PBEsol run on B33 NiHf [Cmcm] (remark: without LO-TO splitting) finished: highest optical phonon frequency at Γ = 227 cm^-1
PBEsol run on Ta2O5 (tantalum pentoxide) [Cmmm], +0.8% biaxial strain in the (010) plane (remark: without LO-TO splitting) finished: highest optical phonon frequency at Γ = 846 cm^-1
r2SCAN run on Ga3Y6Zn2Si [I4mm], on the lattice of Mg2Y6Ga3Si (remark: without LO-TO splitting) finished: highest optical phonon frequency at Γ = 219 cm^-1
PBEsol run on ordered Ta0.5Nb0.5Mo [P4/mmm] (remark: without LO-TO splitting) finished: highest optical phonon frequency at Γ = 262 cm^-1
LDA run on PbRhZrLi [F-43m] (remark: without LO-TO splitting) finished: highest optical phonon frequency at Γ = 374 cm^-1
r2SCAN run on PdCo3Ni2 [P-6m2], -1.5% biaxial strain in the (11-20) plane (remark: without LO-TO splitting) finished: highest optical phonon frequency at Γ = 308 cm^-1
r2SCAN run on SnHgAu2SeTe3 [Cm] (remark: doubtful: this method may have relaxed the cell to another structure than the given one; without LO-TO splitting) finished: highest optical phonon frequency at Γ = 207 cm^-1
r2SCAN run on KTlInNbTe4 [I222] (remark: without LO-TO splitting) finished: highest optical phonon frequency at Γ = 267 cm^-1
r2SCAN run on Au2RuAg [I-4m2] (remark: without LO-TO splitting) finished: highest optical phonon frequency at Γ = 180 cm^-1
SOGGA run on LaScO3 (lanthanum scandate) [P-6m2] (remark: without LO-TO splitting) finished: highest optical phonon frequency at Γ = 650 cm^-1
HSE06 run on Pt5PdCo2 [I4/mmm], +2.4% uniaxial strain along [001] (remark: without LO-TO splitting) finished: highest optical phonon frequency at Γ = 225 cm^-1
MACE-MPA-0 (machine-learned potential) run on VHfCa2Sb4 [P2/m] (remark: without LO-TO splitting) finished: highest optical phonon frequency at Γ = 189 cm^-1
HSE06 run on Al3SrSi [I4mm] (remark: without LO-TO splitting) finished: highest optical phonon frequency at Γ = 379 cm^-1
SOGGA run on CsOsF6 (cesium hexafluoroosmate(V)) [R-3m] (remark: without LO-TO splitting) finished: highest optical phonon frequency at Γ = 664 cm^-1
HSE06+D3 run on CaMgBiBr [R-3m], on the lattice of CaMgBiI (remark: without LO-TO splitting) finished: highest optical phonon frequency at Γ = 249 cm^-1
r2SCAN run on SiO2 (silica) [Cc], +1.6% biaxial strain in the (010) plane (remark: without LO-TO splitting) finished: highest optical phonon frequency at Γ = 1248 cm^-1 [experiment: unstrained SiO2 (P42/mnm): highest zone-centre phonon 966.2 cm⁻¹ (Raman)]
HSE06 run on MgBaB2O5 [C2], +0.5% biaxial strain in the (100) plane (remark: without LO-TO splitting) finished: highest optical phonon frequency at Γ = 1393 cm^-1
AM05 run on Li3PO4 [I-42m] (remark: without LO-TO splitting) finished: highest optical phonon frequency at Γ = 975 cm^-1 [experiment: Li3PO4 (Pnma): highest zone-centre phonon 1153 cm⁻¹ (powder, infrared absorption)]
PET-MAD-S 1.6 (machine-learned potential) run on Cu4ZnSn [F-43m] (remark: without LO-TO splitting) finished: highest optical phonon frequency at Γ = 335 cm^-1
PET-OMAD-S (machine-learned potential) run on BeCd2Mg2Te5 [R3m] (remark: without LO-TO splitting) finished: highest optical phonon frequency at Γ = 463 cm^-1
PBEsol run on InNa2AsIBr5 [P1] (remark: without LO-TO splitting) finished: highest optical phonon frequency at Γ = 175 cm^-1
PET-OMAD-S (machine-learned potential) run on TiSnO3 [P21/m] (remark: without LO-TO splitting) finished: highest optical phonon frequency at Γ = 757 cm^-1 [experiment: TiSnO3 (R-3): highest zone-centre phonon 706 cm⁻¹ (powder, 300 K, Raman)]
SevenNet-l3i5 (machine-learned potential) run on Mg2GeO4 (magnesium orthogermanate) [Imma], on the lattice of Mg2SiO4 (remark: without LO-TO splitting) finished: highest optical phonon frequency at Γ = 790 cm^-1 [experiment: unstrained Mg2GeO4 (Fd-3m): highest zone-centre phonon 777 cm⁻¹ (powder, Raman)]
PBEsol run on ZnS [P42/mnm] (remark: without LO-TO splitting) finished: highest optical phonon frequency at Γ = 351 cm^-1 [experiment: ZnS (F-43m): highest zone-centre phonon 277.5 cm⁻¹ (16 K, Raman scattering)]
r2SCAN run on Fe3PbSn2 [P6/mmm] (remark: not the ground state; doubtful; without LO-TO splitting) finished: highest optical phonon frequency at Γ = 245 cm^-1
PET-MAD-S 1.6+D3(BJ) (machine-learned potential) run on Cu2Cd2Ca3As4 [P-3m1] (remark: without LO-TO splitting) finished: highest optical phonon frequency at Γ = 234 cm^-1
PBEsol+D3 run on TlSrO6I [P312] (remark: without LO-TO splitting) finished: highest optical phonon frequency at Γ = 635 cm^-1
r2SCAN run on Al2LaYO6 [R-3] (remark: without LO-TO splitting) finished: highest optical phonon frequency at Γ = 659 cm^-1
r2SCAN+D3(BJ) run on MoSSe [Cm], +2.25% biaxial strain in the (100) plane, other dimensions held (remark: without LO-TO splitting) finished: highest optical phonon frequency at Γ = 428 cm^-1 [experiment: MoSSe (P3m1): highest zone-centre phonon 442 cm⁻¹ (film, 1 layer, 10 K, Raman)]
HSE06+D3(BJ) run on HfZrTiTe6 [P312] (remark: without LO-TO splitting) finished: highest optical phonon frequency at Γ = 260 cm^-1
HSE06 run on ZnNi2Ge [P4/mmm] (remark: without LO-TO splitting) finished: highest optical phonon frequency at Γ = 249 cm^-1
r2SCAN run on PdV3Ti2 [R-3m] (remark: without LO-TO splitting) finished: highest optical phonon frequency at Γ = 369 cm^-1